First-principles data

LiZnTiWO₆ (space group P1̄) by r2SCAN+rVV10 → bulk modulus B 145 GPa
Hf₂Rh₅PtB (space group Cm) by r²SCAN → bulk modulus B 234 GPa
Na₃AgCu₄O₈ (space group Pmm2) by r2SCAN+U → bulk modulus B 61 GPa
nickel(II) metavanadate (space group C2/m) by r2SCAN+U → bulk modulus B 65 GPa
RbNaSn₂Sb₂ (space group P3m1) by r2SCAN+rVV10 → bulk modulus B 26 GPa
LiCa₂NiN₂ (space group Pmmm) by r²SCAN → bulk modulus B 89 GPa
CaInSn (space group P6₃mc) by r²SCAN → bulk modulus B 41 GPa
L10 NiCu (space group P4/mmm) by r²SCAN → bulk modulus B 193 GPa
LiGa₃SnP₄ (space group P3m1) by r2SCAN+rVV10 → bulk modulus B 63 GPa
BaHgSn (space group P6₃/mmc) by r²SCAN → bulk modulus B 36 GPa
LiVS2 (space group R3m) by r²SCAN → bulk modulus B 63 GPa
RhIrAs (space group F4̄3m) by r²SCAN → bulk modulus B 235 GPa
HgCdAs₂P₂ (space group Pc) by r2SCAN+rVV10 → bulk modulus B 57 GPa
ScHfTe₃ (space group Imm2) by r²SCAN → bulk modulus B 44 GPa
Pb5Bi4Sn2Te13 (space group P-1) by r²SCAN → bulk modulus B 28 GPa
ziesite (copper divanadate) by r2SCAN+U → bulk modulus B 84 GPa; vs expt.: bulk modulus 53.9 GPa (single crystal, single-crystal X-ray diffraction in helium)
KPt₃P (space group P4mm) by GGA-PBEsol → bulk modulus B 143 GPa
AgGa2SbS2 (space group Cmc21) by r²SCAN → bulk modulus B 57 GPa
W₂TeSeS₂ (space group Pm) by r2SCAN+rVV10 → bulk modulus B 48 GPa
BaBe₈As₂P₄ (space group Immm) by r2SCAN+rVV10 → bulk modulus B 84 GPa
BiAsO (space group P2₁/m) by r²SCAN → bulk modulus B 53 GPa
CoPd₂Cu (space group P6̄m2) by r²SCAN → bulk modulus B 175 GPa
CdP2 (space group Pna21) by r²SCAN → bulk modulus B 62 GPa
KSrSi₂O₆ (space group Fm3̄m) by r²SCAN → bulk modulus B 217 GPa